Computed values

| crystal | space group | theory | result | experiment |
|---|---|---|---|---|
| Li3TaO4 | Pmn21, orthorhombic | HSE06 | calculated electronic band gap 7.02 eV | Li3TaO4 (alloy, Fm-3m): band gap 4.65 eV |
| K2CaSiO4 | Pca21 | r2SCAN | heat of formation -2.69 eV per atom | - |
| Ti7S8 | Amm2, orthorhombic | PBEsol, for its lowest face | E_surf 0.19 J/m^2; WF 5.60 eV | - |
| CePt8 | P-31m | r2SCAN | shear modulus 51 GPa; Young's modulus of elasticity 143 GPa | - |